Simulation summary

crystal	space group	case	theory	result	measured
ZrSiO4	No. 141	uniaxial strain ε = -4.5% along [110]	PBE	lattice constant a 6.619 Å; lattice constant c 6.068 Å; density 4.591 g/cm³; mean distance to the nearest neighbour 1.720 Å; shortest distance from O to its first shell of neighbours 1.637 Å; longest distance from O to its first shell of neighbours 1.637 Å	unstrained ZrSiO4 (I41/amd): a = 6.627, c = 5.979 Å (diffraction); unstrained ZrSiO4 (zircon, I41/amd): density 4.7 g/cm³ (mineral)
Ga5N2As3	No. 44	under 6 GPa	r2SCAN	lattice constant a 3.606 Å; lattice constant b 18.54 Å; lattice constant c 4.966 Å; density 6.017 g/cm³; mean distance to the nearest neighbour 2.116 Å; shortest distance from N to its first shell of neighbours 1.958 Å	-
LiSbTe2	No. 166	(0001)-plane biaxial strain: -2%	PBE	lattice constant a 4.255 Å; lattice constant c 21.48 Å; density 5.678 g/cm³; mean distance to the nearest neighbour 3.021 Å; shortest distance from Sb to its first shell of neighbours 3.078 Å; longest distance from Sb to its first shell of neighbours 3.078 Å	-
BaSrCa2Sn2	No. 31	-	PBEsol	lattice constant a 5.190 Å; lattice constant b 8.525 Å; lattice constant c 9.550 Å; density 4.264 g/cm³; mean distance to the nearest neighbour 3.296 Å; shortest distance from Sn to its first shell of neighbours 3.186 Å	-
TiSi2TaC4	No. 156	uniaxial strain ε = -1.5% along [0001]	PBE	lattice constant a 3.243 Å; lattice constant c 10.65 Å; density 5.701 g/cm³; mean distance to the nearest neighbour 1.943 Å; shortest distance from Ti to its first shell of neighbours 2.004 Å; longest distance from Ti to its first shell of neighbours 2.086 Å	-
Eu4Fe3C6	R-3m	-	PBE+U	lattice constant a 5.319 Å; lattice constant c 22.98 Å	-
Rh2CoSi4	No. 62	-	PBE	lattice constant a 18.60 Å; lattice constant b 3.585 Å; lattice constant c 5.745 Å	-
MgSc2SiO6	P-6m2	at 3 GPa	PBE	lattice constant a 3.334 Å; lattice constant c 11.16 Å; density 3.683 g/cm³; mean distance to the nearest neighbour 1.877 Å; mean distance from the Sc site to its 3 nearest neighbours 2.016 Å	-
Mg3Cd3Sb4	No. 111	under 3 GPa	PBEsol	lattice constant a 6.548 Å; lattice constant c 6.381 Å; density 5.444 g/cm³; mean distance to the nearest neighbour 2.800 Å; shortest distance from Sb to its first shell of neighbours 2.783 Å; longest distance from Sb to its first shell of neighbours 2.841 Å	-
ZrO2	No. 137	under 2 GPa	PBE	lattice constant a 3.612 Å; lattice constant c 5.247 Å; density 5.978 g/cm³; mean distance to the nearest neighbour 2.079 Å; shortest distance from O to its first shell of neighbours 2.079 Å; longest distance from O to its first shell of neighbours 2.079 Å	ZrO2 (P42/nmc) at ambient pressure: a = 3.599, c = 5.159 Å (powder X-ray diffraction); ZrO2 (tetragonal, P42/nmc) at ambient pressure: density 6.1 g/cm³
Li2HgV3O8	P-1	-	PBE+U	lattice constant a 5.974 Å; lattice constant b 6.001 Å; lattice constant c 6.203 Å	-
Cs6OCl4	No. 167	(0001)-plane biaxial strain: -1%	PBE	lattice constant a 13.44 Å; lattice constant c 17.05 Å; density 3.568 g/cm³; mean distance to the nearest neighbour 3.123 Å; shortest distance from Cl to its first shell of neighbours 3.478 Å; longest distance from Cl to its first shell of neighbours 3.878 Å	unstrained Cs6OCl4 (R-3c): a = 13.247, c = 16.58 Å (diffraction)